r2SCAN+U gives hexagonal AlMoO3 (P-6m2, no. 187) a net magnetization of 0.00 μB/atom.

r2SCAN+U predicts that cubic IrKO6SrW (F-43m, no. 216) has a mass density of 8.11 g/cm3 and an energy relative to the most stable decomposition products of 72 meV atom⁻¹.

r2SCANh predicts that monoclinic O9Sr3W2 (C2, no. 5) has a theoretical smallest direct gap of 4.08 eV and a mass density of 7.17 g/cm3.

r2SCAN+U predicts that MnTi2GeO6 (R3) (remark: without scattering by spins) has an a-axis lattice thermal conductivity κ_lat at 300 K (r2SCAN+U, phonon BTE) of 2.46 W/m-K, a lattice contribution to the thermal conductivity along b at 300 K (Peierls–Boltzmann equation, r2SCAN with a Hubbard U correction) of 2.46 W/m-K, a c-axis lattice thermal conductivity at 300 K from the Boltzmann transport equation with r2SCAN+U of 0.96 W/m-K, a phonon thermal conductivity κph in the direction where it is highest, from the Boltzmann equation with r2SCAN+U at 300 K of 2.46 W/m-K and a r2SCAN+U BTE mean phonon thermal conductivity at 300 K neglecting phonon-isotope scattering of 1.96 W/m-K.

r2SCAN+rVV10 predicts that a (100) slab of monoclinic F8Mg3Na2 (C2/m, no. 12) has an ionization potential of 7.16 eV.

PBEsol gives rhombohedral AgNb3Ru3Te8 (R3, no. 146) a mass density of 8.02 g/cm3, an energy relative to the most stable decomposition products of 123 meV atom⁻¹ and a density of states at the Fermi level of 0.63 per eV per atom.

r2SCAN predicts that rhombohedral ordered LiHf0.5Ti0.5RhGe0.5Si0.5 (R3m, no. 160) (temperature: 300) has a phonon thermal conductivity κph in the direction where it is highest, from the Boltzmann equation with r2SCAN at 300 K of 11.49 W/m-K, an average lattice thermal conductivity κL at 300 K without isotope scattering (Boltzmann transport equation, r2SCAN) of 10.91 W/m-K, a proportion of heat-carrying phonon scattering due to four-phonon interactions in an r2SCAN BTE calculation at 300 K of 3.2 %, a cutoff MFP giving half of the total lattice thermal conductivity at 300 K by the BTE with the r2SCAN meta-GGA of 51.1 nm, a lattice thermal conductivity κa at 300 K from r2SCAN BTE calculations of 11.49 W/m-K and a κ_lat,b (300 K, BTE, r2SCAN) of 11.49 W/m-K.

TASK predicts that SiP (R3m) has a theoretical min. direct gap minus Eg (TASK mGGA) of 1.67 eV.

r2SCAN predicts that tetragonal BeLi2S4Si (P-42c, no. 112) has an E_f of -1.19 eV atom⁻¹.

r2SCAN, for the best-conducting or the mean polarisation predicts that orthorhombic Ge3Y2 (Fmmm, no. 69) (remark: above a zero of ε1 at 0.64 eV that is too damped to count) has a lowest plasmon excitation energy (polarization-averaged or polarized along the best-conducting direction) of 15.18 eV.

Boltzmann equation in r2SCAN+rVV10 gives tetragonal Ag2SiTe4Zn (I-42m, no. 121) (temperature: 300) a r2SCAN BTE lattice thermal conductivity at 300 K, averaged over x, y and z of 1.23 W/m-K, a smallest principal value of the lattice thermal conductivity tensor at 300 K from the Boltzmann transport equation with r²SCAN of 0.92 W/m-K, a κL,max/κL,min at 300 K (r2SCAN, BTE) of 1.51, a ⟨Γ/ω⟩ (phonon BTE, r2SCAN, 300 K) of 4.05 % and a fractional contribution of intermode tunnelling to κph at T = 300 K from the phonon Boltzmann equation in r2SCAN of 8.69 %.

r2SCAN predicts that orthorhombic caesium metavanadate (Pbcm, no. 57) has a volume per atom of 19.4 Å³/atom. As measured, it has a volume of 19.11 Å³/atom (diffraction).

HSE06, on the structure from r2SCAN+U, of the electrons alone, at long wavelengths gives triclinic CuGd3O6 (P-1, no. 2) an optical anisotropy Δn of 0.381 and an index of refraction of 2.177.

r2SCAN gives hexagonal AlB4Mg (P6/mmm, no. 191) a net magnetization of 0.00 μB/atom.

HSE06+D3 predicts that tetragonal AlCuGe2P4 (I-42m, no. 121) has a net magnetization of 0.00 μB/atom.

Boltzmann equation in the hybrid HSE06 predicts that rhombohedral AlMg2O6V (R3, no. 146) (temperature: 300, grain: 20) has an average κL at 300 K (HSE06, BTE) of 8.12 W/m-K, a HSE06-BTE phonon thermal conductivity at 300 K, minimised over all directions of 7.76 W/m-K, a max-to-min anisotropy ratio of the phonon thermal conductivity at 300 K from HSE06 BTE calculations of 1.07, a mean ratio of phonon linewidth to phonon frequency at 300 K from the Boltzmann equation with HSE06 force constants of 2.17 %, an off-diagonal fraction κOD/κL at 300 K from phonon Boltzmann transport at the HSE06 level of 7.24 % and an average lattice thermal conductivity at 300 K for a grain size of 20 nm (HSE06) of 3.7 W/m-K.

r2SCAN gives triclinic O12Y4Zr3 (P-1, no. 2) an E_f of -3.84 eV atom⁻¹.

r2SCAN+rVV10 gives orthorhombic Ge3LiN4 (Pbca, no. 61) a theoretical Eg of 3.18 eV.

r2SCAN gives tetragonal B2CNi2Sm (I4/mmm, no. 139) a 300 K resistivity of 8-nm-wide square nanowires calculated with the r²SCAN functional of 27.8 uOhm cm.

G0W0 with spin-orbit coupling gives tetragonal gallium(III) nitride (P4_2/mnm, no. 136) a theoretical Eg of 3.48 eV. As measured, GaN (P63mc) has a band gap of 3.3 eV (0 K, direct).

r2SCAN predicts that the (110) surface of Fe7Ni8Ga (I4/mmm) has a surface energy per unit area of 2.40 J m-2.

PBEsol predicts that orthorhombic NbS2Ti (Imm2, no. 44) has a theoretical Eg of 0.00 eV.

HSE06 gives orthorhombic Cu2S4SbTl (Ama2, no. 40) a volume per atom of 29.6 Å³/atom.

r2SCAN gives WMoN4 (P-6m2) a volume per atom of 9.5 Å³/atom.

r2SCAN predicts that tetragonal Be7O8Zn (P-4m2, no. 115) has a mass density of 3.62 g/cm3, an energy relative to the most stable decomposition products of 47 meV atom⁻¹ and an E_coh of 5.94 eV atom⁻¹.

r2SCAN gives monoclinic BaLa4O13Si3 (P2_1/m, no. 11) a modulus of rigidity of 48 GPa and a Young's modulus of elasticity of 126 GPa.

r2SCAN gives monoclinic tungstic oxide (P2_1/c, no. 14) a r2SCAN-calculated ε_inf of 5.35. In the lab, WO3 (phase not stated) shows an electronic permittivity of 5 (298 K, evaporated film).

r2SCAN predicts that a (10-11) slab of rhombohedral B6In7Se6 (R-3, no. 148) has a surface energy per unit area of 0.08 J m-2.

r2SCAN predicts that cubic CN5Na3 (Pm-3m, no. 221) has a net magnetization of 0.00 μB/atom.

HSE06 predicts that BaC2O5 (C2/c) has an ε∞ of 2.13, a lowest optical phonon frequency at Γ of 57 1/cm and an ω_max(Γ) with LO–TO splitting of 1793 1/cm.

r2SCAN+rVV10, from the Fermi surface gives trigonal Ge2O6Sb (P-31m, no. 162) an average Drude plasma frequency of 3.15 eV.

r2SCAN gives hexagonal CMg8N4O7TaTi3 (P6_3mc, no. 186) an E_f of -2.38 eV atom⁻¹.